We ran PBEsol on In3GaPSbAs2 (Pm) and found that its calculated band gap is 0.0 eV.
We ran HSE06+D3(BJ) on GeO₂ (P1) and found that its calculated band gap is 5.5 eV. Measurements on GeO2 (rutile, P42/mnm) find a band gap of 4.68 eV (10 K, optical absorption).
When an atomically thin sheet of AlOCl (Pmmn) (1L) is calculated with PBE+D3(BJ), the calculated band gap is 5.9 eV.
We ran PBEsol on the (101̄0) surface of ordered Hg₀.₅Cd₀.₅S (P6₃mc) (10.8 Å slab) and found that its calculated band gap is 0.7 eV.
We ran HSE06+D3(BJ) on CaMgH4 (P21/m) and found that its calculated band gap is 3.3 eV.
We ran PBEsol on the (0001) surface of Co₂Ni (P3̄m1) (18.0 Å slab) and found that its calculated band gap is 0.0 eV.
We ran PBE on a (110) film of BP (about 10 Å thick) and found that its calculated band gap is 0.5 eV.
When MgCd₂O₃ (Cm) is calculated with HSEsol, the calculated band gap is 1.8 eV.
We ran LDA on Cd₂TiSnO₆ (R3) and found that its calculated band gap is 2.2 eV.
We ran LDA on an atomically thin sheet of HfTe₂ (P3̄m1) (2 layers thick) and found that its calculated band gap is 0.0 eV.
We ran PBE on CuPd₂PAs (Pmm2) and found that its calculated band gap is 0.0 eV.
We ran GLLB-SC on an atomically thin sheet of ordered Sn₀.₅Ge₀.₅Se₀.₅Te₀.₅ (Pm) (1L) and found that its calculated band gap is 0.8 eV.
When the (11-20) surface of NaAgClBr (R3m) (4.1 Å film) is calculated with PBE, the calculated band gap is 3.1 eV.
When Ge₃C (P3m1) is calculated with PBEsol, the calculated band gap is 0.0 eV.
When an atomically thin sheet of PbBr₂ (Pnma) (2 layers thick) is calculated with LDA (VWN), the calculated band gap is 2.5 eV.
We ran PBE+D3 on an atomically thin sheet of BiSbTe₃ (R3m) (1L) and found that its calculated band gap is 0.8 eV.
We ran r²SCAN on KSn₃P₃ (Pnma) and found that its calculated band gap is 1.3 eV.
When ZrSiC₂ (P3m1) is calculated with PBEsol, the calculated band gap is 0.7 eV.
We ran PBEsol on the (110) surface of ordered Sc₀.₆In₀.₂Al₀.₂N (I4mm) (6.7 Å slab) and found that its calculated band gap is 1.0 eV.
When the (112̄0) surface of ordered HgS₀.₂Se₀.₈ (R3m) (6.5 Å slab) is calculated with WC, the calculated band gap is 0.7 eV.
When ordered KBr₀.₇₅Cl₀.₂₅ (Im3̄m) is calculated with GW (G0W0 from PBE), the calculated band gap is 6.7 eV.
We ran LDA on luzonite-type In₀.₇₅Ga₀.₂₅As (P4̄3m) and found that its calculated band gap is 0.0 eV. Experimentally, In0.75Ga0.25As (alloy, F-43m) has a band gap of 0.57 eV (12 K, band-to-band photoluminescence peak).
We ran HSEsol on an atomically thin sheet of WSSe (R3m) (1L) and found that its calculated band gap is 2.3 eV. In experiments on WSSe (R3m), the optical gap is 1.84 eV (film, 1 layer, photoluminescence band centre).
We ran PBE on the (001) surface of NiCdSb₄ (P2₁/c) (6.6 Å slab) and found that its calculated band gap is 0.0 eV.